Computed values

Crystal, Space group, Theory, Atomic volume [Å³/atom], experimental value
monoclinic Ga2TeSe, C2/m, r2SCAN+rVV10, 27.7, -
tetragonal CaAg2GeSi, I4mm, r2SCAN, 19.7, -
monoclinic Mn2CoS5O, Cm, rVV10, 17.1, -
cubic Mg6GeO8, Fm-3m, r2SCAN, 9.9, -
orthorhombic Cd2ZnSeTe2, Cmc21, PBEsol, 29.8, -
tetragonal V2In, I4/mmm, PET-OMat-S (machine-learned potential), 16.3, -
monoclinic Ba2C2Cl, C2/c, MACE-MPA-0 (machine-learned potential), 26.5, -
orthorhombic InAsS3, Immm, SevenNet-l3i5 (machine-learned potential), 26.7, -
Ag3AuC4N4S4, P1, r2SCAN, 18.4, -
C14 Laves phase ScRe2, -, PBEsol, 16.9, volume = 17.23 Å³/atom (diffraction)
monoclinic LaY6LuSi8, Cm, PBEsol, 21.4, -
TiNbSb, P4/nmm, PBEsol, 18.2, -
cubic WPt12, Im-3, MACE-MPA-0 (machine-learned potential), 16.2, -
Ta4CrMn, P4/mmm, PBEsol, 15.4, -
YScNi2Zn, Imm2, MACE-MPA-0 (machine-learned potential), 17.4, -
SrSbO3, C2/m, PBEsol, 14.3, -
orthorhombic InGaS3, Cmc21, r2SCAN+D3(BJ), 22.2, -
hexagonal Cr4AuGaC2, P-6m2, PBEsol, 11.1, -
La2Lu2Co2Sn5, Cm, r2SCAN, 24.2, -
monoclinic Mg4Rh2IrAu, C2/m, r2SCAN, 15.2, -
LiScTi2O6, Pmc21, SevenNet-l3i5 (machine-learned potential), 10.4, -
tetragonal PtPd3Au2, P4/mmm, MACE-MPA-0 (machine-learned potential), 16.3, -
trigonal La6RhCo2, P-31m, PET-OMat-S (machine-learned potential), 32.1, -
orthorhombic Li5Sc3, Cmmm, PBEsol, 20.7, -